Computed values

When orthorhombic ordered VSn₀.₅Ge₀.₅ [Pmmm, orthorhombic] (under an applied pressure of 4 GPa) is calculated with DFT-PBEsol, the unit cell dimension a is 3.410 Å, the b is 3.956 Å, the unit cell dimension c is 4.536 Å, the density is 7.957 g/cm^3, the mean nearest-neighbor separation is 2.611 Å and the shortest V–neighbor distance in the first coordination shell is 2.611 Å. We ran DFT-PBE on tetragonal InPS₄ [I-4, tetragonal] (under an applied pressure of 4 GPa) and found that its unit cell dimension a is 5.463 Å, its unit cell dimension c is 8.981 Å, its density is 3.396 g/cm^3, its mean nearest-neighbor separation is 2.119 Å, its shortest P–neighbor distance in the first coordination shell is 2.046 Å and its maximum first-shell bond length around phosphorus is 2.046 Å. In experiments on InPS4 (I-4) at ambient pressure, a = 5.623, c = 9.058 Å (diffraction). In experiments on InPS4 (tetragonal, I-4) at ambient pressure, the density is 3.177 g/cm³ (calculated from X-ray cell).